compound & symmetry & case & method & V/N [Å³ per atom] & experimental value \\
\hline
ScOs$_2$O$_6$ & P2$_1$/m, No. 11 & - & r²SCAN & 10.7 & - \\
LaHgCd & P6$_3$/mmc, No. 194 & - & r2SCAN+rVV10 & 26.0 & - \\
CdCr$_2$O$_7$ & R$\bar{3}$c, No. 167 & spin-unpolarized & r2SCAN+U & 18.0 & - \\
Ni$_2$Pd$_3$Cl$_{10}$ & C2/m, No. 12 & - & r2SCAN+U+rVV10 & 21.1 & - \\
selenium oxybromide (SeOBr$_2$) & P$\bar{1}$, No. 2 & - & PBE+D3 & 29.5 & - \\
KNi$_2$S$_3$ & R$\bar{3}$m, No. 166 & - & r2SCAN+rVV10 & 19.7 & - \\
CsBi2Br7 & P-1 & - & HSEsol & 36.6 & - \\
Pt4Sb5As3 & R3 & - & r²SCAN & 21.1 & - \\
Nb$_2$RuB$_2$ & P4/mnc, No. 128 & - & r²SCAN & 11.8 & - \\
La$_2$Ga$_2$I & P6$_3$/mmc, No. 194 & - & GGA-PBE & 28.6 & - \\
borane (BH$_3$) & P6$_3$/m, No. 176 & - & r2SCAN+rVV10 & 9.3 & BH3 (P21/c): volume 9.92 Å³/atom (diffraction) \\
LaBiCu2S4 & P21 & - & r²SCAN & 20.8 & - \\
RuSi$_3$P$_3$ & Cm, No. 8 & - & r²SCAN & 16.6 & - \\
FeRuO$_3$F$_2$ & P$\bar{1}$, No. 2 & - & r²SCAN & 10.9 & - \\
NaSi$_2$O$_4$(OH) & P1, No. 1 & - & r²SCAN & 13.1 & - \\
MnTeO3 & Pnma & - & r2SCAN+U+rVV10 & 12.9 & - \\
TlCuS & Pnma & - & r2SCAN+rVV10 & 20.9 & - \\
CoIr$_2$Zn & P$\bar{6}$m2, No. 187 & - & GGA-PBEsol & 13.1 & - \\
OsSeI & P21/c & - & optB86b-vdW & 22.7 & - \\
NaC$_9$ & Cmmm, No. 65 & - & r2SCAN+rVV10 & 10.6 & - \\
Ti2WOs3Si3 & Ima2 & - & GGA-PBE & 14.4 & - \\
elpasolite cesium sodium iron chloride & - & - & r²SCAN & 27.8 & volume 27.64 Å³/atom (300 K, diffraction) \\
Li$_3$MgIr$_2$Sb$_2$ & I$\bar{4}$2d, No. 122 & - & GGA-PBE & 16.0 & - \\
Rb2Pt3Au2 & R-3m & - & r²SCAN & 25.5 & - \\